When CsYMgS3 in Cmcm is calculated with hybrid DFT (HSE06), the theoretical Eg is 3.89 eV.
We ran hybrid DFT (HSE06) on Ag₂NiO₂ in C2/m and found that its theoretical Eg is 0.00 eV. Measurements on Ag2NiO2 (C2/m) find a band gap of 0 eV (a metal, no gap).
When Mn₃O₄F₂ in C2/m is calculated with hybrid DFT (HSE06), the theoretical Eg is 1.88 eV.
We ran hybrid DFT (HSE06) on Cd₃UO₆ in R3̄ and found that its theoretical Eg is 3.64 eV.
We ran hybrid DFT (HSE06) on InPuSn₂Br₈ in P2/m and found that its theoretical Eg is 2.05 eV.
When Ba₃V₂S₈ in R3̄m is calculated with hybrid DFT (HSE06), the theoretical Eg is 2.12 eV.
We ran hybrid DFT (HSE06) on C12H13O9Rb in P-1 and found that its theoretical Eg is 5.52 eV.
When Zn₂Ta₂O₇ in C2/m is calculated with hybrid DFT (HSE06), the theoretical Eg is 5.14 eV.
When Rb₂BaTa₂O₇ in I4/mmm is calculated with DFT (r2SCAN), the theoretical Eg is 2.60 eV.
When NaCaAlF6·H2O in C2/c is calculated with hybrid DFT (HSE06), the theoretical Eg is 9.08 eV.
We ran hybrid DFT (HSE06) on Tl₃Bi₂ScTe₆ in C2/m and found that its theoretical Eg is 1.01 eV.
We ran DFT (r2SCAN) on Sr₂NiZn₆ in P3̄m1 and found that its theoretical Eg is 0.00 eV.
When lanthanum phosphate in Cmcm is calculated with hybrid DFT (HSE06), the theoretical Eg is 7.55 eV. When LaPO4 (P21/c) is measured, the band gap is 8.7 eV.
We ran r2SCAN+rVV10 on indium(III) selenide in I4₁/amd and found that its theoretical Eg is 0.70 eV. When In2Se3 (α) is measured, the band gap is 1.2 eV.
When NaHIBr in Cm is calculated with hybrid DFT (HSE06), the theoretical Eg is 4.73 eV.
When Na4SeS in I41/amd is calculated with hybrid DFT (HSE06), the theoretical Eg is 3.26 eV.
We ran hybrid DFT (HSE06) on Ba2GaF8 in P-1 and found that its theoretical Eg is 0.00 eV.
We ran hybrid DFT (HSE06) on InCrSn2Cl8 in P-1 and found that its theoretical Eg is 2.67 eV.
We ran GW (G0W0@r2SCAN) on LiMgAlF₆ in P321 and found that its theoretical Eg is 13.58 eV.
We ran hybrid DFT (HSE06) on SrMgIrO₆ in P312 and found that its theoretical Eg is 0.73 eV.
When thallium fluoride in P4/nmm is calculated with hybrid DFT (HSE06), the theoretical Eg is 3.61 eV.
When LiZn2ReN4 in Pmn21 is calculated with hybrid DFT (HSE06), the theoretical Eg is 3.01 eV.
When CaZn₂Ti₂O₇ in Imm2 is calculated with hybrid DFT (HSE06), the theoretical Eg is 4.31 eV.
When Na2Tl(CO3)(PO4) in P21/m is calculated with hybrid DFT (HSE06), the theoretical Eg is 2.97 eV.